| Crystal | Space group | Case | Method | Remark | Result | observed |
|---|---|---|---|---|---|---|
| CeCo3B2 | P6/mmm | - | revPBE+D3 | - | total magnetic moment per atom 0.00 μB/atom | - |
| Hg3Se2Br2 | C2/m | on the r2SCAN+rVV10 structure | HISS | - | computed min. direct gap 2.87 eV | band gap = 2.22 eV (direct) |
| D024 ZrPd3 | - | - | PET-MAD (a learned potential that was trained on r2SCAN), at its own relaxed structure and not DFT's | - | E_f -0.84 eV per atom | formation enthalpy = -337.6 kJ/mol (powder, direct synthesis calorimetry) |
| rock-salt NaCl | Fm-3m | at the r²SCAN equilibrium geometry | PBE0 | - | computed min. direct gap 7.28 eV | band gap = 8.81 eV |
| C54-TiSi2 | - | - | BEEF-vdW | - | C33 410 GPa; C44 71.4 GPa; C66 118 GPa | - |
| Zn3In2S6 | P3m1 | - | r2SCANh | - | a-axis lattice constant 3.876 Å; unit-cell parameter c 18.196 Å | a = 3.87, c = 18.9 Å (X-ray diffraction) |
| Rb3Ta2AsS11 | Cc | geometry optimized at the r²SCAN+rVV10 level | PBE0 | - | computed energy band gap 3.49 eV | optical gap = 2.21 eV (powder, electronic absorption spectroscopy) |
| GdIn3 | Pm-3m | - | vdW-DF3-opt2 | in its own antiferromagnetic order | total magnetic moment per atom 0.00 μB/atom | - |